DFT results

r²SCAN run on Zn-Ga-Al compound Zn5Ga3Al3 in R3m, No. 160 finished: transport spin polarisation Pt (negative for minority spin) = 0.00 %, lowest plasma frequency ωp along any direction = 7.60 eV, maximum plasma frequency over all directions = 8.80 eV, product of bulk resistivity and electron mean free path = 8.5 10⁻¹⁶ Ω m², best-axis ρλ product = 7.8 10⁻¹⁶ Ω m², (ρλ)_max (worst axis) = 10.6 10⁻¹⁶ Ω m²
G₀W₀@r²SCAN run on Sb2O3F3 in R32, No. 155 finished: G0W0 band narrowing at the Fermi level (r2SCAN starting point) = -3 %, G0W0 occupied bandwidth (r2SCAN starting point) = 2.21 eV, Z(EF) from r2SCAN-based G0W0 = 0.61
r²SCAN run on Ta-Pt-In-Ga compound Ta2Pt2InGa in P-4m2, No. 115 finished: bulk modulus B = 184 GPa
r²SCAN+U run on nickel tungsten oxide NiWO4 in P-1, No. 2 finished: net spin moment = 0.00 μB per atom
LDA run on Pd-Be compound PdBe2 in Fd-3m, No. 227 finished: ΔHf = -0.43 eV per atom
r²SCAN run on thulium sulfide Tm26S33 in Cm, No. 8 finished: V/N = 22.3 Å³ per atom
r²SCAN run on hafnium tin oxide HfSn3O8 in Pmmm, No. 47 finished: V/N = 12.2 Å³ per atom
PBEsol run on sodium lead platinum oxide NaPbPt6O8 in Pm-3, No. 200 finished: bulk modulus B = 205 GPa
HSE06 run on BaRb5CsSi8O20 in Pm, No. 6, temperature: 300 finished: phonon thermal conductivity along c at 300 K from Boltzmann transport calculations with the HSE06 hybrid functional = 0.43 W m-1 K-1
r²SCAN run on yttrium titanium ruthenium oxide YTiRuO6 in P21/m, No. 11 finished: maximum local magnetic moment = 1.32 μB, magnetisation μ0M = 0.00 T, min(E_non-FM) − EFM = -38 meV per magnetic atom
r²SCAN run on sodium silver indium sulfide NaAgIn2S4 in Imma, No. 74, (110) facet finished: surface energy γ = 0.36 J m-2
r²SCAN+rVV10 run on titanium tin oxide TiSn3O5 in R3, No. 146 finished: calculated minimum vertical gap between the valence and conduction bands = 2.62 eV
r²SCAN run on Mg2HgZnSb4 in P21 finished: ρ = 6.00 g/cm3, ΔE vs. competing phases = 64 meV/atom, cohesive energy of the solid = 2.13 eV per atom
r²SCAN run on LiCo3Ni4Si14 in Immm, (100) surface, no spin finished: workfunction = 4.51 eV
r²SCAN run on platinum mercury antimonide Pt2HgSb in Pbcm, No. 57, (010) facet finished: surface energy γ = 0.70 J m-2
HSE06 run on Be2BPN4 in I-4 finished: calculated minimum vertical gap between the valence and conduction bands = 5.11 eV, ρ = 3.36 g/cm3, ΔE vs. competing phases = 25 meV/atom
r²SCAN+rVV10 run on Rb5PdO2Te in P4/mmm finished: V/N = 32.9 Å³ per atom
r²SCAN run on GeSiC2 in P-4m2, (110) surface finished: surface energy γ = 2.68 J m-2
r²SCAN run on VPtB5As2P4O26 in P2, No. 3 finished: V/N = 11.7 Å³ per atom
r²SCAN with the gap of HSE06, with independent particles run on SnIBr in Pnma, No. 62 finished: film extinction coefficient at 248 nm = 2.16, film RI at 248 nm = 2.68
r²SCAN run on strontium phosphide SrP3 in C2/m, No. 12 finished: ρ = 3.36 g/cm3, ΔE vs. competing phases = -30 meV/atom, Fermi-level density of states = 0.01 per eV per atom
r²SCAN run on sodium copper manganese telluride NaCuMn4Te6 in Cm, No. 8 finished: V/N = 31.4 Å³ per atom
r²SCAN run on aluminum tin fluoride AlSnF5 in P21/c, No. 14 finished: V/N = 13.4 Å³ per atom
HSE06 run on spinel Al2CdS4 finished: calculated minimum vertical gap between the valence and conduction bands = 3.54 eV; vs experiment: Al2CdS4 (I-4): band gap = 3.82 eV (single crystal, 295 K, transmittance and reflectance)